Simulation summary

GeAs (C2/m)
functional: r²SCAN
calculated band gap: 1.28 eV
lab value: band gap 0.8 eV (monoclinic layered, single crystal, 77 K, scanning tunnelling spectroscopy)

antiperovskite Ni3ZnC
functional: r²SCAN
density: 8.10 g/cm³
energy above competing phases: 108 meV/atom
cohesive energy: 4.66 eV/atom
states at Fermi level: 0.89 per eV per atom

lanthanum gallium oxide La3GaO6 (R-3), nonmagnetic calculation
functional: r²SCAN+rVV10
calculated band gap: 4.26 eV

NdB3C3 (Pm-3n), V_B⁰ center, boron-rich environment
functional: r²SCAN
formation energy: -0.65 eV

La3YSi4O13 (P-1), (001) surface
functional: r²SCAN
surface energy: 0.77 J/m2

tau-Hf2Co21B6
functional: r²SCAN
magnetic moment: 0.95 μB/atom

Na2SiO3 (P6_3mc)
functional: r²SCAN
formation energy: -2.48 eV/atom
lab value: Na2SiO3 (Cmc21): formation enthalpy -2.62 eV/atom (298 K)

CuV2O6 (C2/c)
functional: HSE06
calculated band gap: 3.57 eV

corundum-type V2O3 (R-3c)
functional: r²SCAN+rVV10
density: 5.07 g/cm³
energy above competing phases: -44 meV/atom
cohesive energy: 6.39 eV/atom
lab value: density 4.87 g/cm³ (corundum, given as specific gravity), cohesive energy 6.2 eV per atom (heat of atomization of crystalline solid)

VSbO2F6 (Amm2)
functional: r²SCAN+rVV10
formation energy: -2.57 eV/atom

TiGeTe (P4/nmm)
functional: r²SCAN
calculated band gap: 0.00 eV

CsPt5SbTe2 (Cmmm)
functional: r²SCAN
formation energy: -0.39 eV/atom

Gd8AgGa7O24 (P21/c)
functional: r²SCAN
remark: the magnetic order is undecided
largest atomic moment: 6.87 μB
magnetisation: 0.00 T
lead of parallel spins over the best other order: -2 meV per magnetic atom

orthorhombic Ag2CrO4 (010), slab: large
functional: the study of adsorption in HSE06+D4 (starting from r²SCAN's structures)
adsorption energy of OH by HSE06+D4: 1.77 eV

chalcopyrite InGaP2 (I-42d)
functional: G0W0@r²SCAN (with r²SCAN's spin-orbit coupling added)
calculated least direct gap by G0W0 with spin-orbit coupling: 1.99 eV
calculated excess of the least direct gap over the band gap by G0W0 with spin-orbit coupling: 0.00 eV

Tb4Ga13 intermetallic (Im-3m)
functional: r²SCAN, harmonic
lowest optical phonon at Γ (negative if imaginary) by r2SCAN: 42 cm⁻¹
highest phonon at Γ without the LO shift by r2SCAN: 186 cm⁻¹
lowest phonon among the waves that double the cell (negative if imaginary) by r2SCAN: 34 cm⁻¹
most imaginary phonon (negative, or 0 if there is none) by r2SCAN: 0 cm⁻¹
top of the phonon spectrum by r2SCAN: 186 cm⁻¹
mean phonon frequency by r2SCAN: 120 cm⁻¹

calcium zirconium sulfide CaZrS3 (R-3), V_S⁰ center
functional: r²SCAN+rVV10
change of the net moment by a vacancy: 0.00 μB

Ti7C4Bi3 (Immm)
functional: PBEsol
bulk modulus: 93 GPa

CoN (F-43m), (111) surface, slab: large
functional: RPBE
adsorption energy of H by RPBE: -0.82 eV
adsorption energy of S by RPBE: -0.33 eV
adsorption energy of H less that of S by RPBE: -0.49 eV

potassium yttrium protactinium oxide KY2PaO6 (P-3m1)
functional: r²SCAN+rVV10
shear modulus: 58 GPa
Young's modulus: 149 GPa

LaGa2 intermetallic (P6/mmm), elements: metals
functional: r²SCAN
remark: another defect is cheaper
energy of the cheapest swap of two unlike atoms: 4.51 eV

CuMg4Zn12Be2AlTe20 (I-4)
functional: r²SCAN
formation energy: -0.62 eV/atom

hafnium tantalum nitride Hf3Ta3N8 (P-6)
functional: r²SCAN
shear modulus: 46 GPa
Young's modulus: 129 GPa

Sc27GeN24 (P4mm)
functional: r²SCAN
mean surface energy of the equilibrium shape: 0.95 J/m²
share of the equilibrium shape on its main form of face: 52 %
flatness of the equilibrium shape: 2.15
elongation of the equilibrium shape: 1
sphericity of the equilibrium shape: 0.75
formation energy of a 5 nm particle: -1.901 eV per atom

Ba6Mg19Al4 (I4/mmm), interstitial H
functional: r²SCAN
binding energy of one added H atom: 0.94 eV
volume that one added H atom takes up: -9.9 Å³
change of the cell's net moment with one H atom added: -0.88 μB

ilmenite CdTiO3
functional: PBEsol
magnetic moment: 0.00 μB/atom

CaLaSiO3N (Pnma)
functional: HSE06
formation energy: -2.73 eV/atom

SnP (I4mm), (110) surface
functional: the study of adsorption in HSE06+D4 (starting from r²SCAN's structures)
adsorption energy of CO by HSE06+D4: -0.14 eV

Zn2ReAs3O13 (P-3)
functional: HSE06
calculated band gap: 3.98 eV

Ag2CuNbTe4 (P-42m)
functional: r²SCAN
density: 5.95 g/cm³
energy above competing phases: -7 meV/atom
cohesive energy: 3.47 eV/atom

AcAs (Fm-3m)
functional: HSE06
calculated band gap: 0.42 eV

Ca4Sc7HfZr4AsS23 (P1), V_S⁰ center, sulfur-rich environment
functional: r²SCAN+rVV10
formation energy: 4.01 eV